{"compound": "Ru3Al2Si", "space_group": "Cmmm", "system": "+1.5% biaxial strain in the (100) plane", "method": "MACE-MPA-0 (machine-learned potential)", "atomic volume [Å3/atom]": 13.5}
{"compound": "Ti3MoCo2Si2Ge", "space_group": "Amm2, No. 38", "method": "PBEsol+DMFT", "calculated energy band gap [eV]": 0.00}
{"compound": "NbSn3S5Se3", "space_group": "Cm, No. 8", "method": "SevenNet-0 (machine-learned potential)", "remark": "without LO-TO splitting", "ω_max(Γ) [cm-1]": 291}
{"compound": "Sc4In3N7", "space_group": "I4/mmm, No. 139", "system": "I4/mmm order with 38% unlike pairs", "method": "PET-OMat-S+D3(BJ) (machine-learned potential)", "E − E(I4mm ordering) [meV atom⁻¹]": -2.160}
{"compound": "ordered Cs1.5Na1.5Bi", "space_group": "P3m1, No. 156", "method": "PET-OMAD-S (machine-learned potential)", "C44 [GPa]": 5.70, "Poisson's ratio νH in the Hill approximation": 0.243, "longitudinal wave velocity of the polycrystalline aggregate [km s⁻¹]": 1.959, "aggregate shear-wave velocity VS [km s⁻¹]": 1.141, "Debye temperature from elastic constants [K]": 107.0}
{"compound": "TiPt9Cu2", "space_group": "I4/mmm, No. 139", "system": "I4/mmm order with 67% unlike pairs", "method": "MACE-MPA-0 (machine-learned potential)", "formation energy per atom [eV per atom]": -0.37}
{"compound": "Hf2Ti4NiSb", "space_group": "Pm, No. 6", "system": "+1.6% biaxial strain in the (100) plane", "method": "r2SCAN", "longest Ti bond length in the first coordination shell [Å]": 3.268, "perpendicular strain ε⊥ along the (100) normal [%]": -1.046}
{"compound": "LaGa2", "space_group": "P6/mmm, No. 191", "system": "+1% uniaxial strain along [1-100]", "method": "PET-OMat-S (machine-learned potential)", "atomic volume [Å3/atom]": 24.3, "experimental value": "unstrained LaGa2 (P6/mmm): volume = 23.72 Å³/atom (293 K, diffraction)"}
{"compound": "TiW2AlC2", "space_group": "P63/mmc, No. 194", "method": "TASK", "calculated energy band gap [eV]": 0.00}
{"compound": "AlBN2", "space_group": "Pmma", "method": "MACE-MPA-0 (machine-learned potential)", "remark": "doubtful: it includes the strain energy of another functional's geometry", "formation energy per atom [eV per atom]": -0.87}
{"compound": "V4ZnC2As", "space_group": "P-6m2", "system": "-1.5% uniaxial strain along [11-20]", "method": "HSE06", "density of states within about 0.2 eV of the Fermi energy [states/eV per atom]": 0.369, "strain energy per atom [meV atom⁻¹]": 2.645, "uniaxial stress (tension positive) [GPa]": -4.902}
{"compound": "TaNbVO6", "space_group": "Cm, No. 8", "system": "spins parallel", "method": "HSE06", "largest atomic spin magnetic moment [μ_B]": 2.618}
{"compound": "2H-TaS2", "system": "+1% biaxial strain in the (0001) plane, other dimensions held", "method": "HSE06+D3(BJ)", "density of states within about 0.2 eV of the Fermi energy [states/eV per atom]": 0.623, "strain energy per atom [meV atom⁻¹]": 3.402, "mean in-plane stress (negative in compression) [GPa]": 2.925}
{"compound": "La6SnPb2", "space_group": "Amm2, No. 38", "method": "SevenNet-l3i5 (machine-learned potential)", "remark": "doubtful", "G_Hill [GPa]": 9.98, "modulus of elasticity (Hill average) [GPa]": 27.71, "Poisson's ratio νH in the Hill approximation": 0.388, "longitudinal wave velocity of the polycrystalline aggregate [km s⁻¹]": 2.733, "aggregate shear-wave velocity VS [km s⁻¹]": 1.169, "Debye temperature from elastic constants [K]": 120.8}
{"compound": "V2Ta3Nb2C7", "space_group": "R3m, No. 160", "method": "MVS", "density of states within about 0.4 eV of the Fermi energy [states/eV per atom]": 0.375}
{"compound": "ZrSe2", "space_group": "P4/nmm", "system": "on the lattice of PuSe2", "method": "PBEsol", "mean NN distance [Å]": 2.887, "Zr-site bond length averaged over the 9 nearest neighbours [Å]": 2.946}